First-principles data

HfSSe (No. 156), two-dimensional structure, 4 monolayers
functional: PBE+rVV10L
electron affinity χ: 5.13 eV

Sr₂ZrSnO₆ (100) surface (No. 127), 11.6-Å-thick slab
functional: rigid-ion Morse (force field)
specific surface energy: 1.76 J m-2

Pb₄TeSSe₂ (110) surface (No. 99), 6.1-Å-thick slab
functional: DFT-PBEsol
mean nearest-neighbor separation: 2.789 angstrom
slab thickness between the outermost nuclei: 3.630 angstrom
shortest interatomic distance: 2.644 angstrom

beta-AuSe (No. 12)
functional: PBE+D3(BJ)
density of electronic states g(E) within roughly 0.4 eV on either side of the Fermi level: 0.186 states/eV per atom

Al₃InB₂N₆ (No. 1)
functional: DFT-r2SCAN
a: 4.769 angstrom
b lattice parameter: 5.199 angstrom
c: 5.213 angstrom

wurtzite AlN (P63mc), neutral H interstitial, 48-atom cell
functional: DFT-PBE
maximum host-atom displacement: 0.528 angstrom

ZnSnN2 (P3m1), (11-20) surface, 5.1 Å film
functional: PET-OMat-S (machine-learned potential)
specific surface energy: 1.21 J m-2

SiSn (No. 156), neutral antisite Si on the Sn sublattice (next to 4 Sn), 24-atom supercell
functional: DFT-r2SCAN
density of electronic states g(E) within roughly 0.4 eV on either side of the Fermi level: 0.114 states/eV per atom

Ba₃Ti₂O₇ (No. 42), N at the O position (site 3 of 3), site fraction 1/14
functional: DFT-r2SCAN
remark: doubtful
calculated maximum bandgap in the neighbourhood of the Fermi energy: 0.753 eV

1T-PtSe₂, two-dimensional structure, 2 monolayers
functional: DFT (LDA)
VBM depth below vacuum: 5.04 eV

SnGeO₄ (100) surface (No. 113), 7.0-Å-thick slab
functional: rigid-ion Morse (force field)
specific surface energy: 2.04 J m-2

Ga₂S₂Te (No. 109), neutral Ga vacancy defect, relative to the pure elements, supercell of 30 atoms
functional: DFT-PBE
energy of formation: 2.77 eV

alpha-PbO (P4/nmm)
functional: rev-vdW-DF2
V/N: 20.5 A^3/atom
measured: volume = 19.64 Å³/atom (2 K, diffraction)

SnGeO₂ (No. 129), F at the O position (next to 4 Sn), site fraction 1/16
functional: DFT (LDA)
remark: doubtful: it includes the strain energy of another functional's geometry
energy of substitution: 0.39 eV

CaZrNb₂O₈ (No. 5), neutral O vacancy defect (site 1 of 4), relative to the pure elements, supercell of 24 atoms
functional: vdW-DF
remark: doubtful: it includes the strain energy of another functional's geometry
energy of formation: 5.79 eV

Mg5Se2Te3 (C2/m), (100) surface, 9.2 Å film
functional: DFT-PBE
electron affinity χ: 3.66 eV